Simulation summary

Q: What does DFT (PBE) give for Ni3TaGeSi3 in #6 (+1.5% equibiaxial strain in (001), other strain components zero)?
A: The DOS near EF (about ±0.2 eV) is 0.438 states/eV per atom, the total energy per atom referenced to zero strain is 6.621 meV atom⁻¹ and the ⟨σ∥⟩ (tension positive) is 4.610 GPa.

Task: estimate the rev-vdW-DF2 result for Ga2NiS4 in #12 (+0.5% uniaxial deformation along [010]).
Answer: net spin moment 0.00 Bohr magnetons per atom

Task: estimate the DFT (PBEsol) result for LiSb3O8 in #14 (pressurized to 9 GPa).
Answer: unit-cell parameter a 5.557 Å, b 4.611 Å, unit-cell parameter c 10.20 Å, mass per unit volume 6.399 g/cm^3, nearest-neighbor distance averaged over all atoms 1.960 Å and shortest Li–neighbor distance in the first coordination shell 1.955 Å
In experiments on LiSb3O8 (P21/c), a = 5.602 Å (powder, X-ray diffraction, on the paper's own axes).

Task: estimate the DFT (r2SCAN) result for PbHgSTe in #123 (pressurized to 1.5 GPa).
Answer: DOS near EF (about ±0.2 eV) 0.333 states/eV per atom

Task: estimate the hybrid DFT (HSE06) result for Ba2ZrTiO6 in Pmm2.
Answer: theoretical VBM–CBM gap 3.86 eV
In the lab, Ba2ZrTiO6 (alloy, Pm-3m) shows a band gap of 3.3 eV (diffuse reflectance).

Task: estimate the DFT (PBE) result for Fe3Li2TeO8 in #186 ((0001) in-plane biaxial strain of +2.25%).
Answer: net spin moment 0.98 Bohr magnetons per atom

Task: estimate the TASK result for AlSb.
Answer: theoretical lowest direct bandgap 3.010 eV
Experimentally, it has a smallest direct gap of 2.22 eV (300 K).

Q: What does DFT (PBE) give for Al3Ge2 in #127 (remark: doubtful)?
A: The DOS near EF (about ±0.2 eV) is 0.364 states/eV per atom.

Q: What does DFT (PBEsol) give for GdRh3B in Pm-3m (-3.6% uniaxial strain along [001])?
A: The volume is 14.2 A^3/atom.
Experimentally, unstrained GdRh3B (Pm-3m) has a volume of 14.64 Å³/atom (diffraction).

Task: estimate the DFT (PBEsol) result for Ga2InP3 in #119 (remark: without LO-TO splitting).
Answer: highest phonon wavenumber at q = 0 (without LO–TO splitting) 357 cm⁻¹

Q: What does PET-OMat-S (machine-learned potential) give for ordered Hf0.5Ti0.5C in #123?
A: The bulk modulus K is 233 GPa.

Q: What does PBE+D3(BJ) give for WNbS2Se2 in #187?
A: The E_f is -0.85 eV atom⁻¹.

Task: estimate the MACE-MPA-0 (machine-learned potential) result for NiFeMn2 in #123 ((100) in-plane biaxial strain of -0.75%).
Answer: volume 12.0 A^3/atom

Q: What does DFT-LDA give for ordered GaSe0.625S0.375 in #8?
A: The theoretical lowest direct bandgap is 0.993 eV.

Q: What does rev-vdW-DF2 give for ordered TiSi0.5Ge0.5 in #47 ((001) in-plane biaxial strain of +1%)?
A: The volume is 15.3 A^3/atom.

Task: estimate the DFT (PBE) result for CdF2 in #60.
Answer: low-frequency dielectric constant 8.3
In experiments on CdF2 (fluorite, Fm-3m), the static permittivity is 8.33 (298 K).

Q: What does PBE+D3(BJ) give for Ga2TeSe in P-3m1?
A: The theoretical VBM–CBM gap is 0.40 eV.
In the lab, GaTe0.5Se0.5 (alloy, monoclinic, C2/m) shows a band gap of 1.8 eV (nanostructure, photoluminescence).

Task: estimate the DFT (PBEsol) result for MnFeNi2 in Pmmm.
Answer: DOS near EF (about ±0.4 eV) 0.919 states/eV per atom and maximum local spin moment 2.793 Bohr magnetons

Task: estimate the DFT (PBEsol) result for RuNi2IrSi4 in #6 (pressurized to 6 GPa).
Answer: volume 12.4 A^3/atom

Task: estimate the r²SCAN+rVV10 result for ordered Sn0.5Si0.5O2 in #166 (remark: doubtful: it includes the strain energy of another functional's geometry).
Answer: E_f -2.18 eV atom⁻¹

Q: What does DFT (PBE) give for PbBaCs2Cl6 in #123 (pressurized to 2 GPa)?
A: The harmonic average of the effective mass of holes over crystal directions is 0.326 m_0.

Q: What does DFT-LDA give for a 2D sheet of SnS (biaxial in-plane strain ε = -0.75%) (remark: doubtful)?
A: The effective mass of electrons is 0.97 m_0.

Task: estimate the DFT-LDA result for a sheet of BiInSe3 (+3.6% uniaxial strain in its plane, at right angles to a shortest lattice vector, other dimensions held).
Answer: electron affinity 5.46 eV

Q: What does PET-OMAD-S (machine-learned potential) give for LaIn3 in #123 (in the unit cell of Li3La)?
A: The bulk modulus K is 53 GPa.

Q: What does PET-OMat-S+D3(BJ) (machine-learned potential) give for K2NiCl4 in P4/mmm (remark: without LO-TO splitting)?
A: The highest phonon wavenumber at q = 0 (without LO–TO splitting) is 353 cm⁻¹.

Q: What does revPBE give for Mn2PCl in #156 (ferromagnetic (11-20) planes stacked antiferromagnetically) (remark: doubtful: it includes the strain energy of another functional's geometry)?
A: The total energy relative to the ferromagnetically initialized calculation is 100.3 meV per Mn atom.

Q: What does PBE+D3(BJ) give for VReS2Se2 in #156?
A: The DOS near EF (about ±0.2 eV) is 0.786 states/eV per atom.

Task: estimate the r²SCAN+SOC result for Nb3Se4 in #176 (in the unit cell of Nb3Te4).
Answer: DOS near EF (about ±0.4 eV) 0.604 states/eV per atom

Task: estimate the rev-vdW-DF2 result for Ge8SSe7 in Cm (+2.4% biaxial strain in the (001) plane, other dimensions held) (remark: doubtful).
Answer: harmonic average of the effective mass of holes over crystal directions 0.466 m_0

Task: estimate the rev-vdW-DF2 result for AgLiH2 in #141.
Answer: DOS near EF (about ±0.2 eV) 0.034 states/eV per atom

Q: What does DFT (PBE) give for HfCdP2 in #160 (pressurized to 1 GPa)?
A: The unit-cell parameter a is 4.251 Å, the unit-cell parameter c is 19.45 Å, the mass per unit volume is 5.773 g/cm^3 and the nearest-neighbor distance averaged over all atoms is 2.477 Å.

Q: What does DFT (r2SCAN) give for RuPbO3 in #221 (remark: doubtful)?
A: The bulk modulus K is 187 GPa.
Measurements on RuPbO3 (orthorhombic perovskite Pbnm, Pnma) find a bulk modulus of 189.8 GPa (powder, 300 K, synchrotron XRD in diamond anvil cell).